First-principles data

With PBE, we obtain for Ba2VRuO6 in P4/mmm (+3.6% shear strain between [100] and [001]) (remark: doubtful) a net moment of 0.1 μB/atom.

Calculations on Mo3ReS8 in P-6m2 (+3% biaxial strain in the (0001) plane) with PBE yield a net moment of 0.0 μB/atom.

Calculations on cubic WNiSr2O6 (-2.4% biaxial strain in the (111) plane, other dimensions held) with PBEsol yield a net moment of 0.2 μB/atom.

With r2SCAN, we obtain for Sr2TiRuO6 in I4/m (-1.5% uniaxial strain along [001]) a net moment of 0.2 μB/atom.

With PBEsol, we obtain for HfTiCrN3 in I4mm, no. 107 a net moment of 0.3 μB/atom.

With PBEsol, we obtain for CuK2Cl4 in P4/mmm, no. 123 (remark: not the ground state) a net moment of 0.1 μB/atom.

Experiment gives TiLaO3 (phase not stated) a saturation moment per atom of 0.0014 μB (polycrystal, 4.2 K, weak ferromagnet, approximate value). With PBE, we obtain for TiLaO3 in P3m1, no. 156 a net moment of 0.2 μB/atom.

With LDA, we obtain for InNiAuMn in P-43m, no. 215 a net moment of 1.0 μB/atom.

Measurements on Co2LaAs2 (I4/mmm) find a net moment of 0.176 μB/atom (with 1.98 Co atoms per formula unit, at 10 K, from the magnetisation in a field, on a polycrystal). With PBEsol, we obtain for Co2LaAs2 in I4/mmm, no. 139 (+3% biaxial strain in the (001) plane, other dimensions held) a net moment of 0.4 μB/atom.

Calculations on AgCo in P-6m2, no. 187 (spins ferromagnetic) with revPBE yield a net moment of 0.9 μB/atom.

With r2SCAN, we obtain for Pt3Ni4 in C2/m (spins alternating (010) planes) a net moment of 0.0 μB/atom.

With PBEsol, we obtain for SnMnSr2O6 in I4/m, no. 87 a net moment of 0.3 μB/atom.